Computed values

V₂NbTa₃C₆ in P4mm
functional: HSE06
E_form: -0.62 eV per atom

CrFe5Pd4 in Cmmm
functional: r2SCAN
remark: doubtful
compression modulus: 147 GPa

MgHgCd₂Se₄ in Pmm2
functional: MACE-MPA-0 (machine-learned potential)
remark: without LO-TO splitting
ω_max(Γ): 254 cm-1

AlZnSbTe in R3m
functional: HSE06
calculated direct band gap: 2.026 eV

Ag₃CaSr₂ in P4/mmm
functional: HSE06
remark: doubtful: it includes the strain energy of another functional's geometry
E_form: -0.23 eV per atom

AlGa₄As₂Sb₃ in Cm
functional: MACE-MPA-0+D3(BJ) (machine-learned potential)
atomic volume: 26.2 Å³/atom

LaCN₂Br in P2₁/m, with the lattice vectors of LaCN₂Cl
functional: r2SCAN
nearest-neighbor distance averaged over all atoms: 1.860 Å
avg. NN distance at the Br site (16 neighbors): 3.291 Å

tantalum phosphide (TaP) in I4₁md, -2.4% uniaxial deformation along [110]
functional: r2SCAN
remark: without LO-TO splitting
ω_max(Γ): 415 cm-1
observed: unstrained TaP (non-centrosymmetric body-centred tetragonal (NbAs type), I41md): highest zone-centre phonon = 410.9 cm⁻¹ (single crystal, 300 K, polarized micro-Raman)

Bi₂S₂Se in R-3m
functional: r²SCAN+D3(BJ)
conduction-band effective mass: 0.20 m0

Al4S2Te3Se in P1
functional: r2SCAN
E_form: -0.83 eV per atom

Pt₂NaKRb₂C₄ in Cm
functional: r²SCANh
calculated bandgap: 1.46 eV

TiCdN₂ in R-3m
functional: AM05
atomic volume: 11.2 Å³/atom

Al₅GaN₅P in R3
functional: PET-OMAD-S (machine-learned potential)
remark: without LO-TO splitting
ω_max(Γ): 699 cm-1

PbHfO3 in C2/m
functional: r2SCAN
atomic volume: 15.2 Å³/atom
observed: PbHfO3 (Pbam): volume = 14.10 Å³/atom (100 K, diffraction)

chromium gallium carbide (Cr₂GaC) in C2/m
functional: PBEsol
calculated bandgap: 0.00 eV
observed: Cr2GaC (Cr2AlC type, P63/mmc): band gap = 0 eV (a metal, no gap)

Zn₂AgCuRb₂Se₄ in C2/m, -0.8% uniaxial deformation along [100]
functional: HSE06
calculated bandgap: 2.71 eV

Cd6Hg2Se5Te3 in P3m1
functional: MGGAC
calculated direct band gap: 0.622 eV

tin disulfide (SnS₂) in I-42d
functional: HSEsol
calculated bandgap: 2.87 eV
observed: SnS2 (CdI2 type, berndtite, P-3m1): band gap = 2.2 eV

Cu₂NiCo in I-4m2
functional: r²SCAN+SOC
net magnetic moment μ: 0.57 μ_B/atom

wolframite-type magnesium molybdate, at 2 gigapascals
functional: DD-RSH-CAM
calculated bandgap: 5.11 eV
observed: MgMoO4 (C2/m): optical gap = 4.97 eV (the energy at which the edge's Urbach tails converge, from 100 to 500 K, by optical absorption, on a single crystal)

IrLaH₆ in R-3m, (11-20) plane strained biaxially by -1.2%
functional: r2SCAN
ΔE vs. the undeformed cell: 1.334 meV per atom
⟨σ∥⟩ (tension positive): -1.928 GPa

MgHg4STe4 in Imm2
functional: PBEsol+D3
atomic volume: 31.1 Å³/atom

Al8N5P3 in P3m1
functional: r2SCAN
N(E) within ~0.4 eV of EF: 0.041 states/eV per atom

Ga₂PdCaGe in I4mm
functional: PET-OMat-S (machine-learned potential)
compression modulus: 70 GPa